CaLu2O4 (Pnma): calculated and measured properties

### Volume
| source | value | notes |
|---|---|---|
| expt. | 13.29 Å³/atom | diffraction |
| r2SCAN0 | 13.08 Å³/atom | calculated |
| r²SCAN | 13.13 Å³/atom | calculated |
| GGA-PBEsol | 12.92 Å³/atom | calculated |
| HSE | 13.28 Å³/atom | calculated |
| r2SCAN+rVV10 | 12.96 Å³/atom | calculated |

### Density
| source | value | notes |
|---|---|---|
| expt. | 8.09 g/cm³ | CaFe2O4 type, single crystal, X-ray diffraction |
| GGA-PBEsol | 8.34 g/cm³ | calculated |
| r2SCAN0 | 8.24 g/cm³ | calculated |
| HSE | 8.11 g/cm³ | calculated |
| r²SCAN | 8.2 g/cm³ | calculated |
| r2SCAN+rVV10 | 8.31 g/cm³ | calculated |